How well do first-principles methods describe KCuPO4·H2O (P21/c)?

Volume. In the lab it is 11.99 Å³/atom (diffraction). Calculations give 11.92 Å³/atom with r²SCAN+U and 11.92 Å³/atom with DFT (r2SCAN).